DFT results

Calculations on rhombohedral fluorine (F) (R3̄m) (at 2 GPa) with HSE06+D3 (remark: doubtful: two programs disagree under rVV10) yield a unit-cell edge length a of 2.955 angstrom, a lattice parameter c of 10.44 angstrom, a mass density of 2.398 g/cm³, an average nearest-neighbor distance of 1.388 angstrom, a shortest F–X distance (X in the first shell) of 1.388 angstrom and a first-shell F bond distance (max.) of 1.388 angstrom. As measured, F2 (solid) at ambient pressure has a density of 1.9 g/cm³. With PBEsol, we obtain for tetragonal HfRhAu₂ (P4/mmm) a Debye temperature derived from elastic moduli of 231.9 K. With r2SCAN, we obtain for rhombohedral RaPdF₆ (R3̄m) a calculated band-gap energy of 2.58 eV. Calculations on tetragonal In₂Ga₃P₅ (I4̄m2) (on the lattice of In2Ga3As5) with r2SCAN yield an average nearest-neighbor distance of 2.504 angstrom and an average of the 4 shortest interatomic distances from the P site of 2.533 angstrom. With r2SCAN, we obtain for Ti4Ni3Cu (Pmmm) a ΔHf of -0.26 eV per atom. With RPA@r2SCAN, we obtain for monoclinic Ir₂SOCl₂ (Pm) (remark: doubtful: the cell and its end members may not have kept one structure) an E_mix (ref. IrSCl and IrOCl, both P3m1) of 9.113 meV/atom. With LDA, we obtain for tetragonal Ti₃Mo₂Al (P4/mmm) a ΔHf of -0.26 eV per atom. With OFR2, we obtain for orthorhombic scandium disilicide (ScSi₂) (Cmcm) a V/N of 16.7 Å³/atom. In experiments on ScSi2 (P6/mmm), the volume is 15.02 Å³/atom (diffraction). Calculations on orthorhombic CsLi₂F₃ (Immm) with r2SCAN (remark: without LO-TO splitting) yield a highest-frequency Γ mode without LO–TO splitting of 436 cm-1. With r2SCAN, we obtain for triclinic OsSi₄P₄ (P1) (remark: without LO-TO splitting) a highest-frequency Γ mode without LO–TO splitting of 529 cm-1. Calculations on tetragonal Ca₄Cu₄SbAs₃ (I4mm) with SevenNet-l3i5 (machine-learned potential) yield a ΔHf of -0.72 eV per atom. Calculations on tetragonal ZrTiPt₂Si₂ (P4̄m2) (-2.4% biaxial strain in the (100) plane) with r2SCAN yield a calculated band-gap energy of 1.07 eV. With EV93, we obtain for LaLiO2 (P63/mmc) a calculated band-gap energy of 3.78 eV. Calculations on trigonal BaSr₂Bi₂ (P3̄m1) (on the lattice of BaSr2Sb2) with PBEsol yield a lowest ω_opt(Γ) (< 0 if imaginary) of 54.89 cm-1. With vdW-DF2, we obtain for CuCdZnO3 (P-3m1) a ΔHf of -1.06 eV per atom. With LDA, we obtain for Ag3Hg2In3Te8 (P-4) (remark: doubtful: it includes the strain energy of another functional's geometry) a ΔHf of -0.17 eV per atom. With AM05, we obtain for rhombohedral Ge₃C (R3̄m) (+2.4% biaxial strain in the (0001) plane, other dimensions held) a D(E) averaged from about 0.2 eV below to about 0.2 eV above EF of 0.073 states/eV per atom. With r2SCAN, we obtain for rutile molybdenum dioxide (+2.4% shear strain between [110] and [001]) (remark: without LO-TO splitting) a highest-frequency Γ mode without LO–TO splitting of 604 cm-1. In experiments on MoO2 (monoclinic, P21/c), the highest zone-centre phonon is 740 cm⁻¹ (film, Raman spectroscopy). Calculations on cubic AuRhCuZn (F4̄3m) with PBEsol yield an electrical resistivity at 300 K of 3.5 μΩ-cm. Calculations on cubic TiGe (P2₁3) with r2SCAN yield a D(E) averaged from about 0.2 eV below to about 0.2 eV above EF of 0.888 states/eV per atom. With PBEsol+DMFT, we obtain for MgNiSb (F-43m) (on the lattice of InNiSb) a largest local d moment surviving at long times in the paramagnet of 0.085 μ_B, a maximum equal-time d-shell moment of 0.927 μ_B and a QP mass enhancement of 1.285. With r2SCAN, we obtain for monoclinic CsAlTe₂ (C2/c) a lowest ω_opt(Γ) (< 0 if imaginary) of 22.44 cm-1, a direction-averaged optical dielectric constant of 4.311 and a zero-frequency electronic refractive index (directional average) of 2.076. Calculations on monoclinic RbCs₃KF₅ (Cm) with PBEsol yield a direction-averaged optical dielectric constant of 2.317 and a zero-frequency electronic refractive index (directional average) of 1.522. Calculations on Sb3AsN4O4 (P1) with HSE06 yield a ΔHf of -0.04 eV per atom. Calculations on tetragonal Sr₂Li₂SSeF₂ (P4mm) with SevenNet-l3i5 (machine-learned potential) yield a lowest ω_opt(Γ) (< 0 if imaginary) of 79.04 cm-1. Calculations on CaY2Ru (P4/mmm) with optB88-vdW yield a V/N of 27.9 Å³/atom. Calculations on triclinic Cu₂TlAlSe₃S (P1) with HSE06 yield a hole effective mass (harmonic mean over directions) of 0.296 m_e and an E_mix (ref. Cu₂TlAlSe₄ and Cu₂TlAlS₄, both I4̄) of 2.696 meV/atom. Calculations on triclinic Ag₂ZnGeTe₂Se₂ (P1) with PBEsol yield a lowest ω_opt(Γ) (< 0 if imaginary) of 25.59 cm-1. Calculations on Hf2SiGeO8 (I-4m2) with HSE06 (remark: doubtful: it includes the strain energy of another functional's geometry) yield an E_mix (ref. HfSiO₄ and HfGeO₄, both I41/amd) of 5.954 meV/atom. With HSEsol, we obtain for Hf2SSeTe2 (P3m1) (remark: doubtful) a calculated lowest direct bandgap of 1.120 eV. Calculations on ScZr3 (P-6m2) with PBEsol yield a lowest ω_opt(Γ) (< 0 if imaginary) of 60.69 cm-1, a ρph(300 K) in the ab plane of 60.19 μΩ-cm, an e-ph resistivity at 300 K (I ∥ c) of 97.84 μΩ-cm, a λe-ph of 0.480 and an average distance an electron travels between collisions at 300 K of 3.323 nm. With PBEsol, we obtain for monoclinic NbRh (P2/m) a D(E) averaged from about 0.2 eV below to about 0.2 eV above EF of 0.994 states/eV per atom.